Computed values

Crystal; Space group; System; Functional; Remark; Result; experimental value
lithium hydroxide; P4/nmm, no. 129; -; PBE+D3(BJ); -; volume 8.3 Å³ per atom; volume = 9.08 Å³/atom (diffraction)
YAl₃Ga₂N₆; P3m1, no. 156; -3.6% biaxial strain in (0001), no Poisson relaxation; revPBE; doubtful: the gap is so narrow that the bands may be crossed or inverted; calculated smallest direct gap 0.716 eV; -
monoclinic strontium zinc tungstate; -; -; HSE06@PBE; -; calculated smallest direct gap 5.141 eV; -
ZrMoNi₆; Pmm2, no. 25; -; SevenNet-l3i5 (machine-learned potential); without LO-TO splitting; top optical phonon 258 cm⁻¹; -
double perovskite Ba₂ZnOsO₆; -; -; PBEsol; -; net moment 0.20 μB per atom; -
CaFeOS; Cmc2₁, no. 36; (001) in-plane biaxial strain of -0.5%; CHGNet 0.3.0 (machine-learned potential); doubtful: it relaxed to a cell whose proportions differ from the given one's by over 8%; volume 18.1 Å³ per atom; unstrained CaFeOS (P63mc): volume = 17.29 Å³/atom (293 K, diffraction)
BN; F-43m; +1% biaxial strain in the (001) plane; PBE; -; volume 6.1 Å³ per atom; unstrained BN (F-43m): volume = 5.91 Å³/atom (diffraction)
Ga₂CS; P3m1, no. 156; (0001) in-plane biaxial strain of +3%; PET-OMAD-S (machine-learned potential); without LO-TO splitting; top optical phonon 612 cm⁻¹; -
NaLaSn₂O₆; I-42m, no. 121; -; HSE06@PBE; -; calculated smallest direct gap 3.693 eV; -
In₂GaAlSbAs₃; Cm, no. 8; -4.5% [100] uniaxial strain, lateral dimensions fixed; PBE; doubtful: the gap is so narrow that the bands may be crossed or inverted; calculated band gap 0.07 eV; -
Sn₂Si₄C₅Ge; P3m1, no. 156; -; r²SCAN; doubtful: it includes the strain energy of another functional's geometry; energy of formation 0.15 eV per atom; -
B2 TiRh; -; -; PBE; -; volume 15.0 Å³ per atom; TiRh (P4/mmm): volume = 14.95 Å³/atom (diffraction)
ordered MgS₀.₅Te₀.₅; P3m1, no. 156; (11-20) in-plane biaxial strain of -2.4%; PET-OMAD-S (machine-learned potential); without LO-TO splitting; top optical phonon 349 cm⁻¹; -
Zn₂SnGeO₆; R3, no. 146; (10-10) in-plane biaxial strain of +1.6%; PBEsol; -; "lattice constant c 13.80 Å; density 6.523 g/cm³; mean distance to the nearest neighbour 1.951 Å; shortest distance from Sn to its first shell of neighbours 2.042 Å; longest distance from Sn to its first shell of neighbours 2.156 Å; strain normal to the (10-10) plane -1.245 %"; -
GaB2AsSb2; Imm2; -; r²SCAN; -; hole mass (harmonic mean over directions) 0.162 m_e; -
ZrTaNbN₃; Imm2, no. 44; uniaxial [100] strain of -0.5%; PET-OMat-S (machine-learned potential); -; "energy relative to the unstrained cell 0.245 meV/atom; uniaxial stress, positive in tension -1.327 GPa"; -